Computed values

Measurements on NaZnF3 (Pnma) find a bulk modulus of 64.98 GPa (powder, synchrotron X-ray diffraction in a diamond anvil cell).
Q: What does PET-OMAD-S (machine-learned potential) give for NaZnF3 (Pm-3m)?
A: The B$_0$ is 82 GPa.

Q: What does DFT (PBEsol) give for MoHfN$_2$ (P-6m2)?
A: The B$_0$ is 310 GPa.

Task: estimate the PET-OMAD-S (machine-learned potential) result for Al2PAs (P-4m2).
Answer: B$_0$ 76 GPa

Task: estimate the PET-OMat-S (machine-learned potential) result for NiW$_3$ (Pm-3m).
Answer: B$_0$ 282 GPa

In experiments on LiH (Fm-3m), the bulk modulus is 36 GPa (NaCl).
Task: estimate the DFT (PBEsol) result for rock-salt LiH.
Answer: B$_0$ 38 GPa

Task: estimate the DFT (PBEsol) result for ordered In$_{0.5}$Al$_{0.5}$N (P3m1).
Answer: B$_0$ 162 GPa

Task: estimate the DFT (PBEsol) result for ordered TlBiTe$_{1.5}$Se$_{0.5}$ (Cm).
Answer: B$_0$ 36 GPa

Task: estimate the DFT (r2SCAN) result for CuWTa$_2$ (P4/mmm).
Answer: B$_0$ 220 GPa